- Ru2NiAl3 (No. 164), (0001) in-plane biaxial strain of +4.5%: SevenNet-0 (machine-learned potential) cell volume per atom 13.9 Å3/atom
- perovskite KZnF3 (Pm-3m), at 10 GPa: HSE cell volume per atom 12.3 Å3/atom [observed: KZnF3 (Pm-3m) at ambient pressure: volume 13.29 Å³/atom (diffraction)]
- CuIn2AsSe2 (I-4m2), +3% biaxial strain in the (001) plane: WC cell volume per atom 26.5 Å3/atom
- Si5C (No. 119), (001) in-plane biaxial strain of +2.25%: GFN1-xTB (tight binding) cell volume per atom 18.3 Å3/atom
- BaSbAsO6 (No. 149), P = 16 GPa: r²SCAN cell volume per atom 13.0 Å3/atom
- Sc2Ru3Sn (No. 65): PET-MAD-S 1.6 (machine-learned potential) cell volume per atom 16.2 Å3/atom
- MgYZn2 (Fm-3m): r²SCAN cell volume per atom 19.5 Å3/atom
- TaNb2Mo2Rh (No. 107): PET-OMAD-S (machine-learned potential) cell volume per atom 16.1 Å3/atom
- ScGeSe3 (No. 148): rVV10 cell volume per atom 25.5 Å3/atom
- In3GaP3Sb (No. 160), uniaxial strain ∥ [1-100]: +3%: HSE cell volume per atom 26.8 Å3/atom
- Tl3VSe4 (I-43m): PET-OMat-S (machine-learned potential) cell volume per atom 31.0 Å3/atom
- NbWCuAl3 (No. 160): GGA-PBEsol cell volume per atom 14.3 Å3/atom
- nickel disilicide (NiSi2) (No. 140): r²SCAN cell volume per atom 12.2 Å3/atom [observed: NiSi2 (Fm-3m): volume 13.17 Å³/atom (diffraction)]
- TaWCu2 (No. 6): EAM (force field) cell volume per atom 14.8 Å3/atom
- RuGe2 (No. 12), uniaxial strain ∥ [100]: +0.5%: r²SCAN cell volume per atom 15.6 Å3/atom
- SrLaAg2Si2 (No. 164): r²SCAN cell volume per atom 24.4 Å3/atom
- Sc6O (No. 162), P = 1.5 GPa: optB88-vdW cell volume per atom 20.1 Å3/atom
- tin niobate (SnNb2O6) (No. 15), uniaxial strain ∥ [100]: -2.4%: GGA-PBEsol cell volume per atom 12.7 Å3/atom [observed: unstrained SnNb2O6 (C2/c): volume 12.87 Å³/atom (diffraction)]
- 1T-NbS2 (P-3m1): r2SCAN+D3(BJ) cell volume per atom 19.3 Å3/atom
- CaLaPt (No. 63): GGA-PBEsol cell volume per atom 30.1 Å3/atom
- ZrTiAs2 (R-3m): OFR2 cell volume per atom 18.5 Å3/atom
- InAl2P3 (I-4m2), +2% uniaxial strain along [001]: GFN1-xTB (tight binding) cell volume per atom 23.2 Å3/atom
- KTlPb2Br6 (No. 146): r²SCAN cell volume per atom 38.6 Å3/atom
- NaIrS2 (No. 166): r²SCAN cell volume per atom 21.6 Å3/atom